First-principles data

According to PET-OMAD-S (machine-learned potential), intermetallic Nb3W5 (space group I-4m2) has a volume of 16 Å³/atom.

According to HISS, wurtzite cadmium monoxide has a volume of 16 Å³/atom. In the lab, CdO (Fm-3m) shows a volume of 12.94 Å³/atom (diffraction).

At the r2SCAN level, AuCd (space group Pnma) (on the lattice of AuGa) shows a density of states within about 0.2 eV of the Fermi level of 0.277 states/eV per atom.

According to PET-MAD-S 1.6 (machine-learned potential), titanium zirconium molybdenum carbide (Ti4ZrMo3C4) (space group R3m) has a lowest optical phonon at the zone centre (negative if imaginary) of 158.6 cm⁻¹.